{"formula": "Ti2O3", "sg": "Cc", "xc": "r2SCAN+U", "shear modulus [GPa]": 76, "Young's modulus [GPa]": 202, "expt.": "Ti2O3 (α-Al2O3 type, R-3c): shear modulus 94.51 GPa (296 K, Hill average of single-crystal constants, ultrasonic pulse)"}
{"formula": "Al2VSe2S2", "sg": "#164", "xc": "r2SCAN+rVV10", "largest atomic moment [μB]": 2.34, "magnetisation [T]": 0.00, "lead of parallel spins over the best other order [meV per magnetic atom]": -107}
{"formula": "ZnRuO4", "sg": "P2/c", "xc": "r2SCAN", "shear modulus [GPa]": 62, "Young's modulus [GPa]": 164}
{"formula": "KTaO3", "sg": "Fd-3m", "xc": "r2SCAN", "volume [Å³ per atom]": 14.8, "expt.": "KTaO3 (Pm-3m): volume 12.69 Å³/atom (298 K, diffraction)"}
{"formula": "(211)-oriented Zr3Al3N surface", "sg": "#227", "xc": "r2SCAN", "surface energy [J/m²]": 1.82}
{"formula": "Pb3Bi4O9", "sg": "R3", "case": "(11-20) surface", "xc": "r2SCAN", "surface energy [J/m²]": 0.22}
{"formula": "Ag2ZnGeTe4", "sg": "I-4", "case": "temperature: 300, bands: hse06, doping: 19", "xc": "Boltzmann transport at a constant relaxation time (r2SCAN's bands fitted to HSE06's, with spin-orbit coupling)", "Seebeck coefficient with 10¹⁹ holes per cm³ at 300 K from the bands alone [μV/K]": 193, "conductivity mass with 10¹⁹ holes per cm³ at 300 K [mₑ]": 0.37, "complexity factor with 10¹⁹ holes per cm³ at 300 K": 1.2, "peak power factor with holes at 300 K for 10 fs [μW/(cm K²)]": 4.5, "peak power factor with holes at 300 K for 10 fs along the best axis [μW/(cm K²)]": 5.1, "ratio of the best axis's peak power factor with holes at 300 K to the worst axis's at that doping": 1.3}
{"formula": "MoRuGe", "sg": "#216", "xc": "HSE06", "calculated band gap [eV]": 0.11}
{"formula": "Hg4As3P5", "sg": "#1", "case": "temperature: 600, bands: hse06, carriers: holes, doping: 19", "xc": "r2SCAN's bands fitted to HSE06's (with spin-orbit coupling)", "band gap of the bands used, in HSE06 with spin-orbit coupling [eV]": 1.38}
{"formula": "Na2SnBi3", "sg": "#31", "xc": "r2SCAN+rVV10", "shear modulus [GPa]": 12, "Young's modulus [GPa]": 30}
{"formula": "KHg2NbMo2Te3Se3", "sg": "#8", "xc": "r2SCAN+rVV10", "density [g/cm³]": 7.40, "cohesive energy [eV/atom]": 3.65}
{"formula": "VW6O12", "sg": "#146", "xc": "r2SCANh", "remark": "the magnetic order is undecided", "largest atomic moment [μB]": 1.96, "magnetisation [T]": 0.14, "lead of parallel spins over the best other order [meV per magnetic atom]": 0.0}